First-principles data

formula; space group; theory; volume [Å³ per atom]; lab value
Nb2Co3Si; P63/mmc; r2SCAN meta-GGA; 13; -
eitelite Na2Mg(CO3)2; -; r2SCAN meta-GGA; 10; volume = 10.52 Å³/atom (diffraction)
Ba2CuF6; Cmce; PBE0; 15; volume = 15.09 Å³/atom (diffraction)
RbCu4S3; P4/mmm; r2SCAN meta-GGA; 18; -
LiCaSb; F-43m; r2SCAN meta-GGA; 30; -
Ba3Ta4O12; Im-3m; r²SCANh; 14; -
MoAlGe; P3212; r2SCAN meta-GGA; 15; -
FeNbTe2; P21/c; r²SCAN+rVV10; 24; volume = 22.91 Å³/atom (293 K, diffraction)
InAsO4·H2O; P-1; r2SCAN meta-GGA; 11; -
ZrAs2; Pnma; r²SCAN+rVV10; 19; volume = 18.87 Å³/atom (diffraction)
Ag2MnSiSe4; Pmn21; r2SCAN meta-GGA; 25; -
Ag2CdGeSeS3; Cm; HSE06 hybrid DFT; 24; -
Y2Cu2O5; Pna21; HSE06 hybrid DFT; 13; volume = 13.07 Å³/atom (diffraction)
orthorhombic CrVO4; Cmcm; r²SCAN+U; 12; volume = 11.38 Å³/atom (diffraction)
LiCaP; P-6m2; r2SCAN meta-GGA; 20; -
Ba2CaOsO6; Fm-3m; r2SCAN meta-GGA; 15; volume = 14.60 Å³/atom (diffraction)